We ran GGA-PBEsol on Ge$_4$Sn$_2$STe$_5$ [#156] and found that its min. optical phonon freq. at Γ (imag. as negative) is 33.48 1/cm. When Ga3Cd2 [R-3m] is calculated with r²SCAN (remark: doubtful), the mean density of states in a window of roughly ±0.2 eV centred on E$_F$ is 0.345 states/eV per atom. We ran SevenNet-0 (machine-learned potential) on V2MnIr9 [P4/mmm] (remark: not the ground state) and found that its volume is 14.0 A^3/atom. When H$_4$MnO$_2$F$_2$ [#12] (cell parameters taken from H$_4$CuO$_2$F$_2$) is calculated with MS-PBEl, the total magnetic moment per atom is 0.56 μ_B/atom. When Pt3SSe5 [P31m] is calculated with r²SCAN+D3(BJ), the B$_0$ is 46 GPa. We ran GGA-PBEsol on Pd$_5$Ge [#67] and found that its min. optical phonon freq. at Γ (imag. as negative) is -68.97 1/cm. We ran r²SCAN on Rb$_2$RuI$_6$ [#225] and found that its volume is 40.3 A^3/atom. When niobium monosulfide [#187] is calculated with HSE, the mean density of states in a window of roughly ±0.2 eV centred on E$_F$ is 0.511 states/eV per atom and the average v$_F$ is 7.172 10⁵ m/s. When TiFeN [#129] (up-up-down-down antiferromagnetic order) is calculated with GGA-PBEsol, the mean density of states in a window of roughly ±0.4 eV centred on E$_F$ is 0.758 states/eV per atom, the maximum atom-resolved spin moment is 1.738 μ_B and the energy relative to the FM-initialized state is 123.3 meV per Fe atom. We ran GGA-PBEsol on PdSiP$_2$ [#46] and found that its volume is 18.0 A^3/atom. When V$_2$Nb$_2$O$_7$ [#12] is calculated with GGA-PBEsol, the mean density of states in a window of roughly ±0.4 eV centred on E$_F$ is 0.553 states/eV per atom, the spin polarization P close to the Fermi level is 58.61 % and the maximum atom-resolved spin moment is 1.945 μ_B. When C8H10 [Pbca] is calculated with HSE06+D3 (remark: doubtful: two programs disagree under rVV10), the lattice constant a is 5.859 Å and the unit-cell edge length c is 6.946 Å. Measurements on it find a = 5.953, b = 16.743, c = 7.059 Å (150 K, diffraction, on the paper's own axes). When RePt$_2$SSe$_5$ [#156] is calculated with HSE, the total magnetic moment per atom is 0.32 μ_B/atom. We ran r²SCAN on Pb₃SnHgTe₅ [R3m] (remark: doubtful: the gap is so narrow that the bands may be crossed or inverted) and found that its calculated direct band gap is 0.498 eV. When Be$_4$Hg$_3$S$_6$Se [#160] is calculated with TASK, the calculated bandgap is 1.09 eV. We ran r²SCAN on Mo4N3 [C2/m] and found that its volume is 10.9 A^3/atom.